* ScNiGe [Pnma]: r2SCAN meta-GGA G-modulus 69 GPa, E-modulus 177 GPa
* SrGeSe2 [Pmc2_1]: HSE06 hybrid DFT calculated minimum vertical gap between the valence and conduction bands 1.21 eV, bandgap calculated with spin–orbit coupling (SOC) 1.09 eV
* Ag2CdSnSe2S2(100) [C2]: r2SCAN+rVV10 (remark: may be polar) γ_surf 0.93 J m-2
* Sc2Ta2C3 [C2/m]: r2SCAN meta-GGA D_calc 8.55 g cm⁻³, decomposition energy ΔEd (compound minus competing phases) 42 meV per atom, cohesive energy (E_coh) 7.42 eV/atom, total DOS at the Fermi energy 0.39 per eV per atom
* YNbSi [P4/nmm]: r2SCAN+rVV10 largest local moment 0.22 Bohr magnetons, μ_0M_s 0.13 T, absolute spin polarisation at the Fermi level 29 %, FM stabilisation energy against the most favourable competing order 8 meV per magnetic atom
* Mn3CoB4(101) [Pm]: r2SCAN meta-GGA (remark: on the MnB side of (101), O next to Mn, H to B and Mn, at a higher saddle than the lowest, with the bond at 1.35 Å) transition-state (TS) energy for H2O splitting at the r2SCAN level 0.088 eV
* NaAuTe [P63/mmc]: HSEsol D_calc 7.43 g cm⁻³, decomposition energy ΔEd (compound minus competing phases) -13 meV per atom
* Rb3Y(BO3)2 [P-3m1]: HSE06 hybrid DFT calculated minimum vertical gap between the valence and conduction bands 4.36 eV
* zinc-blende CoO [F-43m]: r2SCAN meta-GGA compression modulus 147 GPa; vs experimental value: CoO (Fm-3m): bulk modulus 190.5 GPa (powder, high-pressure X-ray diffraction)
* Zr6RuBi2 [P-62m]: r2SCAN meta-GGA D_calc 8.71 g cm⁻³, decomposition energy ΔEd (compound minus competing phases) -5 meV per atom, cohesive energy (E_coh) 5.45 eV/atom, total DOS at the Fermi energy 0.90 per eV per atom
* NiCu3 [Pm-3m], interstitial hydrogen atom: r2SCAN meta-GGA binding energy of a single interstitial H atom 0.04 eV, excess volume of the cell with one added H atom over the pristine cell 2.6 Å^3, total magnetic moment of the cell with one extra H atom relative to the pristine cell 0.00 Bohr magnetons
* Sc2MgO(10-17) [R-3m]: r2SCAN meta-GGA γ_surf 1.20 J m-2
* Pr6Zn5 [Immm]: r2SCAN meta-GGA compression modulus 46 GPa
* Sr4GaSb [Pnma], (102) surface: r2SCAN+rVV10 vacuum work function 2.33 eV
* AgAsTeO6 [P-31c], species: H2O: r2SCAN meta-GGA −ΔE_rxn for H2O uptake 0.65 eV per molecule, relative mass taken up as H2O in the first step 13.3 %
* LaGdO2 [I4_1/amd]: r2SCAN meta-GGA compression modulus 143 GPa
* CoPtBe2 [Fm-3m]: r2SCAN meta-GGA calculated bandgap energy 0.00 eV
* Hg3BeTe4 [I-42m]: HSE06+D3 mean atomic volume 29.8 Å3/atom
* YPtAs [P63/mmc], (10-14) surface: r2SCAN+rVV10 γ_surf 1.33 J m-2
* β1-Ni3Si: r2SCAN meta-GGA G-modulus 117 GPa, E-modulus 302 GPa; vs experimental value: Young's modulus 139.3 GPa
* Ag3TeS [P2_1/c], face: (1 0 0): a search for surface states (r2SCAN+rVV10) (remark: a narrow gap among heavy atoms, without spin-orbit coupling) calculated portion of the bandgap spanned by surface states 0.00 eV, calculated energy by which filled surface states extend into the bandgap 0.00 eV, calculated extent of unoccupied surface states into the band gap 0.00 eV
* GdDyC4 [Cmmm]: r2SCAN meta-GGA (remark: 4f moments left out) magnetization M 0.00 Bohr magnetons per atom
* Co5Ru11 [P4/mmm]: r2SCAN meta-GGA formation energy 0.34 eV/atom
* Cd3Te2S [P3m1]: an optimally tuned hybrid with spin-orbit coupling calculated bandgap energy 1.13 eV
* TiSi2O6 [C2/c], Ga on Ti's site: the study of a defect (r2SCAN, against HSE06's band edges, with one trapped carrier's self-interaction removed) E_f(defect) at EF = (EV + EC)/2 for the most favorable chemical potentials 0.88 eV, formation energy of the defect on its preferred site (Fermi level at midgap, most favourable chemical potentials) 0.88 eV
* C4H6O3 [P21/c]: a fit to the RPA's screening (on r2SCAN's bands) inverse screening length 1.40 Å⁻¹
* Pt15WSe16 [Fmm2]: r2SCAN meta-GGA magnetization M 0.00 Bohr magnetons per atom
* SrNb2O4 [Pbcm]: r2SCAN meta-GGA (remark: no self-trapped carrier was found) self-trapping energy of the electron polaron 0.00 eV
* BaGa2As2 [P2_1/c]: derived from a search for surface states (r2SCAN+rVV10) (remark: may differ on a face or cut of like energy) semilocal Eg(surface)/Eg(bulk) 79 %
* PtSe [P42/mmc]: RPBE (remark: +3.36 eV on another face) ΔE_O* − ΔE_CO* from RPBE 3.64 eV
* Hg3SeS2 [C2]: r2SCAN+rVV10 G-modulus 14 GPa, E-modulus 36 GPa
* epsilon-FeSi [P2_13]: HISS calculated HISS band gap 0.00 eV; vs experimental value: band gap 0.05 eV (B20, at low temperature, approximate)